{"compound": "RaB2PbO6", "space_group": "R-3, No. 148", "system": "neutral fluorine at an interstitial site, 30-site supercell", "method": "r2SCAN+rVV10", "cell spin magnetic moment [μ_B]": 1, "highest spin magnetic moment among all atomic sites [μ_B]": 0.116}
{"compound": "Fr3As(0001)", "space_group": "P63/mmc, No. 194", "system": "t_film = 17.0 Å", "method": "r2SCAN", "nearest-neighbor distance averaged over all atoms [Å]": 3.805, "slab thickness between the outermost nuclei [Å]": 15.61, "min. internuclear distance [Å]": 3.748}
{"compound": "V4AlSe8", "space_group": "F-43m", "system": "(001) surface, 5.0 Å film", "method": "PBEsol", "ionization potential (IP) [eV]": 5.05}
{"compound": "ZrSn3S5Te3", "space_group": "P3m1, No. 156", "system": "sulfur-site bromine (site 1 of 5), 1 of 15 replaced", "method": "HSE06+D3(BJ)", "density of states within about 0.4 eV of the Fermi energy [states/eV per atom]": 0.152}
{"compound": "BaCuAs(100)", "space_group": "I41md, No. 109", "system": "t_film = 8.8 Å", "method": "optPBE-vdW", "workfunction [eV]": 3.02}
{"compound": "Ba2AlBiO6", "space_group": "Fm-3m, No. 225", "method": "HSE06", "unit cell dimension a [Å]": 8.100, "ρ_calc [g cm⁻³]": 7.582, "nearest-neighbor distance averaged over all atoms [Å]": 2.151, "mean Ba–neighbor distance (12 nearest neighbors) [Å]": 2.865}
{"compound": "CoPdZnO4", "space_group": "Imma, No. 74", "method": "r2SCAN+rVV10", "density of states within about 0.4 eV of the Fermi energy [states/eV per atom]": 0.336}
{"compound": "HfNbMo2N4", "space_group": "P3m1, No. 156", "system": "niobium-site tungsten, 1 of 4 replaced", "method": "r2SCAN+SOC", "density of states within about 0.4 eV of the Fermi energy [states/eV per atom]": 0.477}
{"compound": "Mg3Sc3Rh2", "space_group": "P-62m, No. 189", "system": "neutral scandium vacancy, 24-site supercell, all Δμ = 0 relative to the elemental phases", "method": "HSE06", "remark": "doubtful: it includes the strain energy of another functional's geometry", "E_form [eV]": 2.99}
{"compound": "ordered Hf0.5Ti0.5ZrO", "space_group": "Pm, No. 6", "method": "MACE-MPA-0 (machine-learned potential)", "atomic volume [Å³ per atom]": 15.0}
{"compound": "YHfIr2(110)", "space_group": "P4/mmm, No. 123", "system": "t_film = 6.8 Å", "method": "PBEsol", "density of states within about 0.2 eV of the Fermi energy [states/eV per atom]": 0.546}
{"compound": "In5Ga2Sb7", "space_group": "F222, No. 22", "system": "indium-site cadmium (site 2 of 3), 20% Cd substitution", "method": "r2SCAN+SOC", "density of states within about 0.4 eV of the Fermi energy [states/eV per atom]": 0.384}
{"compound": "YFBr2", "space_group": "Immm, No. 71", "system": "two-dimensional crystal, 2-layer", "method": "rVV10", "ionization potential (IP) [eV]": 7.44}
{"compound": "Y2ScGa2", "space_group": "P4/mbm, No. 127", "method": "LDA", "density of states within about 0.4 eV of the Fermi energy [states/eV per atom]": 1.086}
{"compound": "SrH4N2(110)", "space_group": "I41/amd, No. 141", "system": "t_film = 7.7 Å", "method": "HSE06", "electron affinity (EA) [eV]": 1.45}
{"compound": "Ge7C5", "space_group": "Cm, No. 8", "system": "germanium-site manganese (site 5 of 7), 1 of 21 replaced", "method": "PBEsol", "density of states within about 0.4 eV of the Fermi energy [states/eV per atom]": 0.213, "spin polarization near the Fermi level [%]": -14.17, "cell spin magnetic moment [μ_B]": 1.526, "highest spin magnetic moment among all atomic sites [μ_B]": 1.497}
{"compound": "W3MoSi8", "space_group": "Cmmm", "system": "Al substituting for Si (next to 1 Mo, 5 Si and 4 W), 1 in 16", "method": "optB88-vdW", "density of states within about 0.4 eV of the Fermi energy [states/eV per atom]": 0.195}
{"compound": "AgAlTe2", "space_group": "P-4m2, No. 115", "method": "HSE06", "c44 [GPa]": 22.04, "ν (Hill average)": 0.333, "longitudinal wave velocity of the polycrystalline aggregate [km s⁻¹]": 3.622, "isotropic aggregate VS [km s⁻¹]": 1.814, "Debye temperature (elastic) [K]": 193.4}
{"compound": "Ga2B4As3Sb3", "space_group": "P3m1, No. 156", "system": "neutral antimony vacancy (site 3 of 3), 36-site supercell", "method": "SCAN+rVV10", "remark": "doubtful", "cell spin magnetic moment [μ_B]": 0.062, "highest spin magnetic moment among all atomic sites [μ_B]": 0.029}
{"compound": "NbSn2", "space_group": "I4/mmm", "system": "(100) surface, 5.4 Å film", "method": "AM05", "density of states within about 0.2 eV of the Fermi energy [states/eV per atom]": 0.691}
{"compound": "PtSn4-type IrSn4(010)", "system": "t_film = 23.0 Å", "method": "r2SCAN+SOC", "theoretical VBM–CBM gap [eV]": 0.00, "lab value": "bulk IrSn4 (I41/acd): band gap 0 eV (a metal, no gap)"}
{"compound": "WSeTe", "space_group": "Pmmn, No. 59", "system": "two-dimensional crystal, 2-layer", "method": "HSE06", "ionization potential (IP) [eV]": 5.10}
{"compound": "BaAuIn2Si(100)", "space_group": "I4mm, No. 107", "system": "t_film = 6.9 Å", "method": "HSE06", "remark": "doubtful: it includes the strain energy of another functional's geometry", "surface energy [J m-2]": 0.66}
{"compound": "LiF2H(10-10)", "space_group": "R-3m, No. 166", "system": "t_film = 4.3 Å", "method": "r2SCAN", "surface energy [J m-2]": 0.69}